Calculated properties

We ran GW (G0W0 from PBE) on Ga4TeSe2S (#156) and found that its theoretical minimum vertical band gap is 1.143 eV. We ran r2SCAN on GaIn6P7 (R3m) and found that its theoretical minimum vertical band gap is 0.854 eV. We ran HSE06@PBE on CaMg2As2 (#164) and found that its theoretical minimum vertical band gap is 2.404 eV. When ScGe2SbTe5 (#156) ((0001) plane strained biaxially by -2%) is calculated with GLLB-SC, the theoretical minimum vertical band gap is 0.680 eV. When AlB7N8 (Pmm2) is calculated with HSE03, the theoretical minimum vertical band gap is 3.942 eV. In the lab, Mo0.25W0.75S2 (alloy, P63/mmc) shows a band gap of 2.27 eV (1 layer, 300 K, scanning tunnelling spectroscopy). We ran GFN1-xTB (tight binding) on W3MoS8 (#25) (under biaxial strain of -1.5% in the (010) plane, other dimensions fixed) and found that its theoretical minimum vertical band gap is 1.733 eV. When Sn3SiS2Se6 (#164) (cell parameters taken from Sn3GeS2Se6) is calculated with HSE06, the theoretical minimum vertical band gap is 1.464 eV. In experiments on unstrained HgTe (F-43m), the band gap is 0.0 eV (300 K). We ran HSE06 on HgTe (P3221) (+1% biaxial strain in the (0001) plane) and found that its theoretical minimum vertical band gap is 1.355 eV. Experimentally, Hf3N4 (cubic (c-Hf3N4), I-43d) has a band gap of 1.8 eV. We ran GLLB-SC on Hf3N4 (Fd-3m) and found that its theoretical minimum vertical band gap is 2.654 eV. When RbGeBr2I (#123) is calculated with HSE06, the theoretical minimum vertical band gap is 0.791 eV. We ran PBEsol on CHfSiO6 (P1) (+1% biaxial strain in the (100) plane) and found that its theoretical minimum vertical band gap is 4.675 eV. We ran GW (G0W0 from PBE) on CsBa2AsCl2 (#187) (+1.5% strain applied along the [11-20] axis) and found that its theoretical minimum vertical band gap is 1.744 eV. When Sc2InN3 (#71) (-3.6% strain applied along the [100] axis) is calculated with LDA, the theoretical minimum vertical band gap is 1.531 eV. When YGaN2 (#141) (cell parameters taken from YInN2) is calculated with HSE06@PBE, the theoretical minimum vertical band gap is 1.510 eV. When AlBN2 (Amm2) (at 2 GPa) is calculated with HSE06@PBE, the theoretical minimum vertical band gap is 4.535 eV. When BaSrO2 (#166) ((0001) plane strained biaxially by -4.5%) is calculated with HSEsol, the theoretical minimum vertical band gap is 3.754 eV. We ran PBE on SiCO4 (#5) and found that its theoretical minimum vertical band gap is 4.828 eV. When Cd3HgZn2Se6 (#8) is calculated with HSE06@PBE, the theoretical minimum vertical band gap is 1.166 eV. We ran HSE06@PBE on a 2D sheet of In3GaSe3S and found that its theoretical minimum vertical band gap is 2.605 eV. When CuInF4 (#12) ((001) plane strained biaxially by -0.8%) is calculated with PBE0 (remark: doubtful: the step to a band edge, which was taken from another method's bands, may not hold here), the theoretical minimum vertical band gap is 1.683 eV. We ran GW (G0W0 from PBE) on GeSi3 (#156) (under uniaxial strain of +1.6% in the [0001] direction, other dimensions fixed) and found that its theoretical minimum vertical band gap is 1.294 eV. When SnSi7 (#6) is calculated with GFN1-xTB (tight binding), the theoretical minimum vertical band gap is 0.327 eV. We ran HSE06@PBE on Cd4ZnSeS4 (#8) (+2.4% strain applied along the [010] axis) and found that its theoretical minimum vertical band gap is 2.014 eV. As measured, GaAl2N3 (alloy, P63mc) has a band gap of 4.87 eV (film, optical transmittance and reflectance). We ran LDA on GaAl2N3 (P3m1) (P3m1 order with 17% unlike pairs) and found that its theoretical minimum vertical band gap is 3.124 eV.